barium indium chromium fluoride Ba<sub>8</sub>InCr<sub>7</sub>F<sub>40</sub> [P1] by r2SCAN+U → volume 14.1 Å³/atom
Ba<sub>3</sub>Si<sub>6</sub>O<sub>12</sub>N<sub>2</sub> [P-3] by HSE06 → volume 13.9 Å³/atom
chromium titanium telluride CrTi<sub>3</sub>Te<sub>8</sub> [R-3m] by r2SCAN+rVV10 → volume 27.9 Å³/atom
Ba-Ca compound Ba<sub>6</sub>Ca<sub>7</sub> [C2/m] by r²SCAN → volume 53.5 Å³/atom
nickel oxide Ni<sub>7</sub>O<sub>8</sub> [Fm-3m] by r²SCAN → volume 9.4 Å³/atom
Np-Pd compound NpPd<sub>3</sub> [Pm-3m] by r²SCAN → volume 17.6 Å³/atom; vs measured: volume 16.84 Å³/atom (diffraction)
Zr-Zn-Ga compound Zr<sub>6</sub>ZnGa [Pm-3] by r²SCAN → volume 20.7 Å³/atom
BaSrRuO4 [I4mm] by r²SCAN → volume 14.5 Å³/atom
lithium scandium selenide LiSc<sub>3</sub>Se<sub>4</sub> [I4/mmm] by r2SCAN+rVV10 → volume 19.9 Å³/atom
Sc<sub>2</sub>GeTe<sub>4</sub> [C2/m] by r²SCAN → volume 30.1 Å³/atom
MgZr3Zn4 [I4/mmm] by r²SCAN → volume 17.9 Å³/atom
Tl3ErSe3 [P21/m] by r²SCAN → volume 32.2 Å³/atom
AgC<sub>4</sub>N<sub>3</sub> [Ima2] by HSE06+D3 → volume 15.5 Å³/atom
scandium cobalt carbide Sc<sub>3</sub>CoC<sub>4</sub> [Immm] by r²SCAN → volume 11.1 Å³/atom; vs measured: volume 11.11 Å³/atom (293 K, diffraction)
rubidium platinum silicide RbPt<sub>4</sub>Si<sub>4</sub> [I4/m] by r²SCAN → volume 18.4 Å³/atom
rhombohedral Sb [R-3m] by r2SCAN+rVV10 → volume 30.7 Å³/atom; vs measured: volume 29.99 Å³/atom (78 K, diffraction)
In<sub>15</sub>Ag<sub>16</sub>HoSe<sub>16</sub>S<sub>16</sub> [C2] by HSEsol → volume 25.6 Å³/atom
Er-Ni-In compound ErNiIn [P-62m] by PBEsol → volume 18.9 Å³/atom
Rh<sub>16</sub>W<sub>7</sub>O<sub>48</sub>S [Fmmm] by r²SCAN → volume 10.6 Å³/atom
barium palladium antimonide BaPd<sub>2</sub>Sb [Pnma] by r²SCAN → volume 24.2 Å³/atom
ordered Hf<sub>0.5</sub>Zr<sub>2.5</sub>Si<sub>2</sub> [P4/m] by r²SCAN → volume 18.6 Å³/atom
Sc-Zr-Bi compound ScZr<sub>2</sub>Bi [Cmcm] by r²SCAN → volume 24.4 Å³/atom
Sr-Rh-Zn compound Sr<sub>2</sub>RhZn [R3m] by r2SCAN+rVV10 → volume 31.9 Å³/atom
Sc-Mg-In compound Sc<sub>3</sub>MgIn [I4mm] by r2SCAN+rVV10 → volume 23.0 Å³/atom
N<sub>2</sub>S<sub>3</sub>O<sub>2</sub> [C2/c] by r2SCAN+rVV10 → volume 16.6 Å³/atom
scheelite-type TcAgO<sub>4</sub> [I4<sub>1</sub>/a] by r²SCAN → volume 13.5 Å³/atom; vs measured: volume 13.84 Å³/atom (100 K, diffraction)
NdZnGa3 [I-4m2] by r²SCAN → volume 19.1 Å³/atom
spinel In<sub>2</sub>ZnO<sub>4</sub> by r2SCAN+rVV10 → volume 12.6 Å³/atom
sodium scandium hafnium oxide NaScHfO<sub>4</sub> [Pmc2<sub>1</sub>] by r²SCAN → volume 12.1 Å³/atom
Ti-Pd-Cu compound Ti<sub>2</sub>PdCu<sub>2</sub> [P4/nmm] by r²SCAN → volume 14.2 Å³/atom
strontium gallium nitride Sr<sub>2</sub>GaN [Cmcm] by HSE06 → volume 24.8 Å³/atom
La<sub>2</sub>O<sub>4</sub> [C2/m] by r²SCAN → volume 15.5 Å³/atom